DFT (PBEsol) predicts that the (0 1 0) surface plane of orthorhombic HfSnO4 (space group #65) (6.8 Å thick) has a γ_surf of 1.07 J/m².

DFT (PBE) predicts that Li7AgAuN3 (space group R3m) has a calculated band gap E_g of 0.40 eV.

r2SCAN meta-GGA gives monoclinic Sn2Sb2SeTe4 (space group #8) a density of 5.915 g/cm³, a mean NN distance of 2.865 Å, a cell parameter a of 13.90 Å, a lattice constant b of 6.177 Å, a cell length c of 9.790 Å and a conventional-cell β of 134.4 °.

r2SCAN meta-GGA gives the (11-20) surface plane of hexagonal PdAg3 (space group #187) (7.0 Å thick) a γ_surf of 1.22 J/m².

PBE+D3(BJ) predicts that neutral antisite indium on the cadmium sublattice in defect chalcopyrite cadmium indium telluride (35-atom supercell, elemental reference states) (remark: doubtful) has an E_form of 0.61 eV.

vdW-DF predicts that Pd3P2S8 (space group P-3m1) has a calculated smallest direct gap of 1.575 eV.

DFT (PBEsol) gives the (11-20) surface of CuAgInSn (space group P3m1) (6.4 Å film) a near-Fermi-level density of states (DOS, window half-width ≈ 0.2 eV) of 0.399 states/eV per atom.

r2SCAN meta-GGA gives the (110) surface of Mg2SSe (space group P4/mmm) (10.6 Å film) a γ_surf of 0.40 J/m².

DFT (PBEsol) gives rhombohedral InGaO3 (space group #146) an atomic volume of 11.6 Å³ per atom. In the lab, InGaO3 (P63/mmc) shows a volume of 11.42 Å³/atom (diffraction).

DFT (PBEsol) gives B1 potassium iodide an atomic volume of 43.1 Å³ per atom. Experiment gives KI (Fm-3m) a volume of 44.09 Å³/atom (diffraction).

DFT (PBEsol) predicts that a cadmium dopant on a scandium site (site 4 of 4) in monoclinic Sc4InAlN6 (space group #8) (doped with 25% cadmium) has a cell parameter a of 16.52 Å, a lattice constant b of 3.193 Å, a cell length c of 5.388 Å, a ⟨d⟩ from the doped site to its 6 NNs of 2.340 Å and a change in average atomic volume of 2.710 %.

DFT (PBEsol) gives bcc molybdenum a near-Fermi-level density of states (DOS, window half-width ≈ 0.4 eV) of 0.664 states/eV per atom.